TiAl2 in Cmmm (-3.6% biaxial strain in the (001) plane) was studied in DFT-PBE, where its maximum first-shell bond length around titanium equals 2.873 Å and its lattice strain perpendicular to the (001) planes equals 2.632 %.
CsLi2Sb in Fm-3m was studied in DFT-PBEsol, where its formation energy from the elements equals -0.45 eV atom⁻¹.
ZnCdO2 in Cm (initial space group Cm, form 2) was studied in DFT-PBEsol, where its energy difference relative to the monoclinic Cm structure (form 1) equals -5.70 meV atom⁻¹.
Within SevenNet-l3i5 (machine-learned potential), SrCaZr2O6 in Imm2 is found to have a min. optical phonon freq. at Γ (imag. as negative) of 23.37 cm-1.
Se in Pm-3m was studied in r2SCAN+rVV10, where its mean atomic volume equals 22.0 A^3/atom. As measured, Se (P21/c) has a volume of 30.13 Å³/atom (diffraction).
berlinite (AlPO4) was studied in r2SCANh, where its calculated lowest direct band-gap energy E_dir equals 7.346 eV.
AlSc2YN4 in Cm (biaxially strained by +1% in the (001) plane) was studied in SevenNet-l3i5 (machine-learned potential), where its energy difference ΔE with respect to the unstrained lattice equals 2.511 meV atom⁻¹ and its mean in-plane stress σ∥ (positive = tensile) equals 3.366 GPa.
Within DFT-PBEsol, rhombohedral In2O3 (biaxially strained by -2.4% in the (0001) plane) is found to have a lattice strain perpendicular to the (0001) planes of 2.702 %.
Al4CuRu in P4/nmm ((001) biaxial strain, ε∥ = +2%, ε⊥ = 0) was studied in PET-OMat-S (machine-learned potential), where its energy difference ΔE with respect to the unstrained lattice equals 8.991 meV atom⁻¹ and its mean in-plane stress σ∥ (positive = tensile) equals 4.098 GPa.
Within SevenNet-l3i5 (machine-learned potential), AlGaLu2O6 in Cm is found to have a mean atomic volume of 12.0 A^3/atom.
ZnCd2Te3 in I-4m2 was studied in LDA+U, where its mean atomic volume equals 30.9 A^3/atom.
Within DFT-PBEsol, willemite-II Si3N4 (+2% strain along [111], no Poisson relaxation) (remark: without LO-TO splitting) is found to have a highest phonon wavenumber at q = 0 (without LO–TO splitting) of 901 cm-1. When unstrained Si3N4 (beta, P63/m) is measured, the highest zone-centre phonon is 1045 cm⁻¹ (ceramic, 300 K, micro-Raman).
HgCdSe2 in P-4m2 was studied in RPBE, where its mean atomic volume equals 31.8 A^3/atom.
Within DFT (LDA), spinel Rh2MnO4 (remark: doubtful: it includes the strain energy of another functional's geometry) is found to have a formation energy from the elements of -1.26 eV atom⁻¹.
Within DFT (r2SCAN), B2 AlPd in Pm-3m is found to have a bulk modulus B0 of 172 GPa.
clinopyroxene MgGeO3 in C2/c (+3.6% uniaxial strain along [001], other dimensions held) was studied in DFT-PBEsol, where its reciprocal of the direction-averaged inverse hole effective mass equals 2.086 m₀, its energy difference ΔE with respect to the unstrained lattice equals 9.712 meV atom⁻¹ and its applied uniaxial stress (σ > 0 for tension) equals 8.210 GPa.
Within DFT-PBEsol, HfTiNbN3 in I4mm (+3% biaxial strain in the (110) plane) is found to have a mean atomic volume of 11.0 A^3/atom.
MoVN2 in P63/mmc (at the lattice parameters of CrMoN2) was studied in DFT-PBE, where its ⟨dNN⟩ equals 2.077 Å and its average V-site bond length (6 nearest neighbors) equals 2.047 Å.
Within DFT-PBE, ZnHgCdSe3 in P3m1 (remark: without LO-TO splitting) is found to have a highest phonon wavenumber at q = 0 (without LO–TO splitting) of 204 cm-1.
Within PET-OMat-S (machine-learned potential), MnCoFe in P3m1 is found to have a min. optical phonon freq. at Γ (imag. as negative) of 138.9 cm-1.
Within DFT (r2SCAN), an isolated sheet of FeNiPBr (uniaxial strain εyy = +1.6%, y in-plane and ⊥ shortest lattice vector) is found to have a calculated energy gap of 0.00 eV.
Within SevenNet-0 (machine-learned potential), NbZr2HfO8 in C222 (remark: without LO-TO splitting) is found to have a highest phonon wavenumber at q = 0 (without LO–TO splitting) of 643 cm-1.
Within DFT (LDA), Ni4SiGe3 in Pm (shear strain of +1.2% between the [001] and [100] directions) is found to have a ⟨dNN⟩ of 2.289 Å, a distance from germanium to the closest atom in its first coordination shell of 2.287 Å and a maximum first-shell bond length around germanium of 2.795 Å.
Within DFT (r2SCAN), tetragonal TiPbO3 (remark: doubtful: it relaxed to a cell whose proportions differ from the given one's by over 8%) is found to have a mean atomic volume of 13.0 A^3/atom. Experimentally, it has a volume of 12.63 Å³/atom (diffraction).
Within PET-OMAD-S (machine-learned potential), GeSiO4 in P21/c is found to have a mean atomic volume of 8.0 A^3/atom.
Au5Pt3 in P4mm was studied in PET-OMat-S (machine-learned potential) (remark: without LO-TO splitting), where its highest phonon wavenumber at q = 0 (without LO–TO splitting) equals 160 cm-1.
Fe12Pt3Pd in I4/mmm was studied in MACE-MPA-0 (machine-learned potential) (remark: without LO-TO splitting), where its highest phonon wavenumber at q = 0 (without LO–TO splitting) equals 222 cm-1.
CoIr in R-3m (biaxially strained by -0.5% in the (0001) plane) was studied in DFT-PBEsol, where its lattice parameter a equals 2.622 Å, its lattice constant c equals 12.45 Å, its theoretical density equals 16.89 g/cm3, its ⟨dNN⟩ equals 2.568 Å, its distance from iridium to the closest atom in its first coordination shell equals 2.568 Å and its maximum first-shell bond length around iridium equals 2.622 Å.
Within PET-MAD-S 1.6 (machine-learned potential), Pb2V2O7 in Fd-3m (remark: without LO-TO splitting) is found to have a highest phonon wavenumber at q = 0 (without LO–TO splitting) of 650 cm-1.
Mo5B2Si T2 phase (under 20 GPa) was studied in DFT (r2SCAN), where its mean atomic volume equals 11.8 A^3/atom. When Mo5B2Si (I4/mcm) at ambient pressure is measured, the volume is 12.46 Å³/atom (diffraction).
GaIn2PSb2 in I-4m2 (uniaxial strain ε = -1% along [001]) was studied in DFT-PBEsol, where its min. optical phonon freq. at Γ (imag. as negative) equals 42.63 cm-1.
VNb2Ta3N6 in P3 was studied in DFT (LDA) (remark: doubtful: it includes the strain energy of another functional's geometry), where its formation energy from the elements equals -1.76 eV atom⁻¹.